GGA-PBEsol run on tetragonal MgRh2Si [P4/mmm], neutral vacant Mg site (Va(Mg)), 32-atom host supercell finished: DOS within ~0.4 eV of E_F = 0.325 states/eV per atom
HISS run on rhombohedral KTbS2 (11-20) [R-3m], 4.0-Å-thick slab finished: magnetization M = 1.50 μB per atom
r²SCAN run on triclinic TiAgF6 [P-1] finished: unit-cell parameter a = 5.068 Å, lattice parameter b = 5.205 Å, cell length c = 5.504 Å; vs measured: a = 5.16, b = 5.161, c = 5.675 Å (powder, on the paper's own axes)
GGA-PBEsol run on tetragonal Ta4Ru3Al [P4/mmm] finished: minimum optical phonon frequency ω_min at the Γ point (imaginary modes negative) = 51.16 cm⁻¹
PBEsol+DMFT run on ScNi2P2 [P-3m1], neutral Ni vacancy, 30-atom cell finished: largest persistent d-electron local moment in the paramagnet = 0.088 μB, largest unscreened (instantaneous) d-shell local moment = 1.032 μB
optB86b-vdW run on SrAu2Zn2 [I4/mmm], (100) surface, 8.4 Å film (remark: doubtful) finished: DOS within ~0.2 eV of E_F = 0.420 states/eV per atom
TASK run on 2H-TaS2 [P63/mmc], Zr substituting for Ta, 1 in 8 (remark: doubtful: the cells may differ in a second way, such as a distortion that only some of them made, so their differences needn't come from the stated change) finished: DOS within ~0.4 eV of E_F = 0.457 states/eV per atom
HSE run on D019 Ti3Sn [P63/mmc] finished: DOS within ~0.4 eV of E_F = 0.774 states/eV per atom
v2-sregTM run on tetragonal Ti4MoRu3 [P4/mmm] finished: DOS within ~0.4 eV of E_F = 0.574 states/eV per atom
SevenNet-l3i5 (machine-learned potential) run on tetragonal V5CrPd2 [P-4m2] finished: polycrystalline shear wave velocity = 2.165 km/s, Θ_D (elastic) = 304.8 K
OFR2 run on orthorhombic LaYLu2O6 [Pmn21] finished: harmonic average of the effective mass of holes over crystal directions = 1.192 m_e, median optical excitation energy = 8.363 eV
r²SCAN run on trigonal GaAl3N2As2 [P3m1], Si incorporated on the As sublattice (Si(As)) (next to 4 Al), 1-in-8 replacement finished: DOS within ~0.4 eV of E_F = 0.119 states/eV per atom